First-principles data

Q: What does PBEsol give for Ba2SF2 (P-3m1) (on the lattice of Sr2SF2)?
A: The computed smallest direct gap is 3.361 eV.

Q: What does evGW0@PBEsol give for SrC2 (C2/m, #12)?
A: The computed smallest direct gap is 4.711 eV.

Q: What does HSE06 give for K2BaMo2O8 (R-3m) (+2% uniaxial strain along [1-100])?
A: The computed smallest direct gap is 6.124 eV.

Q: What does HSE06 give for Sr2MgS3 (P-3m1)?
A: The computed smallest direct gap is 4.101 eV.

Q: What does r2SCANh give for Mg5CdS2Se2Te2 (P1, #1)?
A: The computed smallest direct gap is 2.861 eV.

Q: What does HSE06 give for Rb3Al2GaBi3H3 (R3, #146) (+1% [1-100] uniaxial strain)?
A: The computed smallest direct gap is 0.804 eV, the energy relative to the unstrained cell is 0.427 meV/atom and the uniaxial stress, positive in tension is 0.481 GPa.

Task: estimate the HSE06 result for Cs2YScS4 (P-3m1, #164).
Answer: computed smallest direct gap 3.595 eV

Q: What does r2SCANh give for NaMgAs (R-3m, #166)?
A: The computed smallest direct gap is 2.109 eV.

Task: estimate the HSE06 result for PbMgSe2 (R3m, #160).
Answer: computed smallest direct gap 2.531 eV

Q: What does DSH give for Na3InP2 (Ibam, #72) (-3% biaxial strain in (001), no Poisson relaxation)?
A: The computed smallest direct gap is 1.965 eV.
Measurements on unstrained Na3InP2 (P21/c) find a band gap of 1.37 eV (powder, UV-Vis reflectance).

Task: estimate the PBEsol0 result for ordered Mg0.8Zn0.2Se (I4/m, #87).
Answer: computed smallest direct gap 2.930 eV

Q: What does DD-PBE0 give for foordite (SnNb2O6) ((001) plane strained biaxially by -3%)?
A: The computed smallest direct gap is 2.640 eV.

Q: What does HSE06 give for ZrSi2N4 (R3m) (on the lattice of ZrGe2N4)?
A: The computed smallest direct gap is 2.890 eV.

Q: What does SG4 give for MoO3 (P63, #173)?
A: The computed smallest direct gap is 2.425 eV.
Experiment gives MoO3 (orthorhombic alpha-MoO3, Pnma) a smallest direct gap of 3.2 eV (nanostructure, diffuse reflectance spectroscopy).

Q: What does HSE06 give for CsLaMo2O8 (P-3m1, #164)?
A: The computed smallest direct gap is 5.692 eV.

Task: estimate the r²SCAN result for In2Ga4AlP7 (Imm2, #44).
Answer: computed smallest direct gap 1.651 eV

Q: What does HLE16 give for InAl6P6As (R3m, #160) (fixed GaAl6P6As cell)?
A: The computed smallest direct gap is 2.752 eV.

Task: estimate the r²SCAN result for HfTi3Si2C6 (P3m1).
Answer: computed smallest direct gap 1.123 eV

Task: estimate the DSH result for GeC (R3m).
Answer: computed smallest direct gap 4.476 eV

Q: What does r²SCAN give for ordered Mg0.5Cd0.5Se (P-4m2, #115) (+1.5% biaxial strain in (100), no Poisson relaxation)?
A: The computed smallest direct gap is 1.799 eV.

Q: What does r2SCAN-L give for AlB2P2As (I-4m2) (+1% biaxial strain in the (001) plane)?
A: The computed smallest direct gap is 0.923 eV.

Task: estimate the evGW0@PBEsol result for Na2HgSe2 (I4/mmm).
Answer: computed smallest direct gap 3.100 eV

Task: estimate the HSE06 result for Li2TiF6 (P-31m, #162) (+3.38% shear deformation between [0001] and [1-100]).
Answer: computed smallest direct gap 6.968 eV

Task: estimate the HISS result for stannite Cu2ZnGeTe4 (+1.5% [100] uniaxial strain).
Answer: computed smallest direct gap 0.887 eV, energy relative to the unstrained cell 0.921 meV/atom and uniaxial stress, positive in tension 0.748 GPa